{"compound": "RbCN5O2", "space_group": "Cc", "method": "HSE03", "calculated band gap [eV]": 4.12}
{"compound": "AlInS₂", "space_group": "#160", "system": "at the lattice parameters of ScInS₂", "method": "TPSSh", "remark": "doubtful: a control may not isolate what it is meant to, or may not be quite as described", "calculated band gap [eV]": 0.64}
{"compound": "Al₄As₈Ga₃In", "space_group": "#5", "system": "at a pressure of 4.5 GPa", "method": "DFT (r2SCAN)", "calculated band gap [eV]": 1.39}
{"compound": "α-carbon tetrafluoride", "space_group": "#15", "system": "at a pressure of 4 GPa", "method": "DFT (LDA)", "calculated band gap [eV]": 10.12}
{"compound": "niobium diarsenide (NbAs₂)", "space_group": "#12", "system": "initial structure: C2", "method": "hybrid DFT (HSE06)", "calculated band gap [eV]": 0.00, "expt.": "band gap 0 eV (a metal, no gap)"}
{"compound": "A15 SnV₃", "method": "DFT (LDA)", "calculated band gap [eV]": 0.00, "expt.": "band gap 0 eV (a metal, no gap)"}
{"compound": "zirconium titanate (ZrTiO₄)", "space_group": "#113", "method": "DFT (LDA)", "calculated band gap [eV]": 2.34, "expt.": "ZrTiO4 (alloy, Pbcn): band gap 3.65 eV (diffuse reflectance at room temperature)"}
{"compound": "PdPtLiZn", "space_group": "I4/mmm", "method": "vdW-DF2", "calculated band gap [eV]": 0.00}
{"compound": "H4FeO2Br2", "space_group": "C2/m", "system": "spins up-up-down-down", "method": "DFT-PBEsol", "calculated band gap [eV]": 0.00}
{"compound": "BaInP", "space_group": "P63/mmc", "method": "sX-LDA", "calculated band gap [eV]": 0.00}
{"compound": "SeSn₂Te", "system": "two-dimensional crystal", "method": "GW (G0W0 from r2SCAN)", "calculated band gap [eV]": 1.67}
{"compound": "BiCoLa₄Sb", "space_group": "#38", "system": "under uniaxial strain of +3% in the [100] direction", "method": "PBEsol+DMFT", "calculated band gap [eV]": 0.00}
{"compound": "chalcopyrite zinc tin arsenide", "method": "hybrid DFT (HSE06)", "calculated band gap [eV]": 0.70, "expt.": "band gap 0.59 eV (single crystal)"}
{"compound": "LaNiO2", "space_group": "P4/mmm", "method": "LAK", "calculated band gap [eV]": 0.00}
{"compound": "W2N", "space_group": "P42/mnm", "system": "on the lattice of Ti2N", "method": "AM05", "calculated band gap [eV]": 0.00}
{"compound": "Au₅Mo", "space_group": "#65", "system": "at the lattice parameters of MoRh₅", "method": "hybrid DFT (HSE06)", "calculated band gap [eV]": 0.00}
{"compound": "FeLa₂MgO₆", "space_group": "#148", "method": "hybrid DFT (HSE06)", "remark": "doubtful", "calculated band gap [eV]": 3.07}
{"compound": "cinnabar-type mercury selenide", "method": "evGW@r2SCAN", "calculated band gap [eV]": 1.71, "expt.": "HgSe (F-43m): band gap 0.0 eV (zero-gap material)"}
{"compound": "C₉H₅N", "space_group": "#2", "system": "under biaxial strain of +1.5% in the (001) plane", "method": "DFT (LDA)", "calculated band gap [eV]": 2.80}
{"compound": "CdMnS₂", "space_group": "#8", "system": "+1% (100) biaxial strain, out-of-plane dimension fixed", "method": "DFT (LDA)", "calculated band gap [eV]": 1.17, "expt.": "unstrained Mn0.5Cd0.5S (alloy): optical gap 2.24 eV (powder, direct-gap plot, (αhν)^2, diffuse reflectance Tauc plot)"}
{"compound": "AlGa₃Se₃Te", "space_group": "#156", "system": "under biaxial strain of +0.5% in the (0001) plane", "method": "r2SCANh", "calculated band gap [eV]": 1.40}
{"compound": "Ga₂Pt₄ScTa", "space_group": "#187", "system": "at a pressure of 9 GPa", "method": "optB88-vdW", "calculated band gap [eV]": 0.00}
{"compound": "Ba₄Hf₃Te₁₀", "space_group": "#139", "method": "DFT-PBEsol", "calculated band gap [eV]": 0.00}
{"compound": "CdKLiSe₂", "space_group": "#12", "method": "hybrid DFT (HSE06)", "calculated band gap [eV]": 2.43}
{"compound": "Ga3P2As", "space_group": "Immm", "method": "hybrid DFT (HSE06)", "calculated band gap [eV]": 0.00}
{"compound": "Ba₃Ga₃O₁₄SbSi₂", "space_group": "#150", "method": "revTPSS", "calculated band gap [eV]": 3.77}
{"compound": "In₂Pd", "space_group": "#140", "method": "hybrid DFT (HSE06)", "calculated band gap [eV]": 0.00}
{"compound": "As₅GaSe₆Te₃", "space_group": "#156", "system": "+3% (0001) biaxial strain, out-of-plane dimension fixed", "method": "HSE06+D3(BJ)", "calculated band gap [eV]": 0.72}
{"compound": "Al₂AsCuSe₂", "space_group": "#119", "method": "hybrid DFT (HSE06)", "calculated band gap [eV]": 1.85}
{"compound": "FeIr₃Ta₄", "space_group": "#139", "method": "hybrid DFT (HSE06)", "calculated band gap [eV]": 0.00}
{"compound": "Ti7Cu", "space_group": "I4/mmm", "method": "DFT-PBEsol", "calculated band gap [eV]": 0.00}
{"compound": "Mo5Ni", "space_group": "C2/m", "method": "HSE12s", "calculated band gap [eV]": 0.00}